Calculated properties

Compound  Symmetry  Case  Theory  Calculated energy band gap [eV]  experiment
Zr2RuC  P63/mmc  -  AM05  0.00  -
KLiSe  P4/nmm  -  hybrid DFT (HSE06)  3.52  -
B2NP  Amm2  under uniaxial strain of -4.5% in the [100] direction, other dimensions fixed  DFT (LDA)  0.00  -
bcc strontium  -  -  PBE+D3(BJ)  0.00  Sr (Fm-3m): band gap = 0 eV (a metal, no gap)
ordered Ga0.5Al0.5N  R-3m  [0001] axis strained uniaxially by +0.8%  HSE06@PBE  3.53  -
GaAl2NP2  P3m1  -  WC  0.00  -
TiAgCuRu  P4mm  -  DFT-PBE  0.00  -
α-boron  -  -  DFT-PBE  1.40  B (phase not stated): band gap = 1.55 eV (298 K)
ordered Cd0.5Zn0.5O  I41/amd  constrained to the MgZnO2 lattice  WC  0.28  -
vacancy-ordered double perovskite cesium hexachlorostannate  Fm-3m  (001) biaxial strain, ε = +1%  HSE06@PBE  4.03  unstrained Cs2SnCl6 (vacancy-ordered double perovskite, Fm-3m): band gap = 3.9 eV
MgTiSe3  R-3  -  DFT-PBEsol  0.23  -
Al4AsBi3  P-4m2  constrained to the Al4AsSb3 lattice  DFT-PBEsol  0.19  -